Compound & Symmetry & System & Method & Remark & Result & expt. \\
\hline
ZrTi3O8 & C2/m & -1% biaxial strain in the (001) plane & DFT (LDA) & - & unit-cell parameter a 9.099 Å; cell parameter along the b axis 5.952 Å; unit-cell parameter c 4.688 Å; mass density 4.747 g/cm3; average nearest-neighbor distance 1.938 Å; shortest Zr–X distance (X in the first shell) 2.054 Å & - \\
O1-nickel(IV) oxide & P3̄m1 & biaxially strained by +0.5% in the (0001) plane & PBE+D3(BJ) & without LO-TO splitting & highest optical phonon frequency at Γ 624 cm-1 & - \\
lanthanum scandium oxide (LaSc₃O₆) & P3m1 & - & DFT-PBE & - & electron effective mass m* 1.20 mₑ & - \\
intermetallic Ba₃Ni₄Sn₈ & C2/m & - & DFT-PBE & - & net spin moment 0.0 μB/atom & - \\
BiAlO3 & R-3c & - & DFT-PBE & doubtful: it includes the strain energy of another functional's geometry & enthalpy of formation -2.0 eV per atom & - \\
VSSe & P-6m2 & no spin & DFT (LDA) & - & V/N 17 Å³/atom & - \\
tantalum tungsten molybdenum selenide (TaWMo₂Se₈) & Pmm2 & - & vdW-DF-cx & doubtful: it includes the strain energy of another functional's geometry & enthalpy of formation -0.7 eV per atom & - \\
alpha-CsCl & Pm-3m & at 0.5 GPa & DFT (LDA) & - & computed lowest direct bandgap 4.953 eV & CsCl (Pm-3m) at ambient pressure: band gap = 8.3 eV \\
ordered TlIn₀.₅Ga₀.₅Se₂ & I4̄2m & - & MACE-MPA-0 (machine-learned potential) & - & enthalpy of formation -0.6 eV per atom & - \\
InGa2P3 & Imm2 & - & DFT-PBEsol & doubtful: it includes the strain energy of another functional's geometry & enthalpy of formation -0.3 eV per atom & - \\
Sc2InN3 & I4/mmm & -1.5% uniaxial strain along [001] & SevenNet-0 (machine-learned potential) & without LO-TO splitting & highest optical phonon frequency at Γ 546 cm-1 & - \\
copper indium tungsten oxide (CuInW₂O₈) & P2 & lattice parameters set to CuGaW₂O₈ values & DFT-PBEsol & - & average nearest-neighbor distance 1.879 Å; ⟨d⟩ from the In site to its 6 NNs 2.089 Å & - \\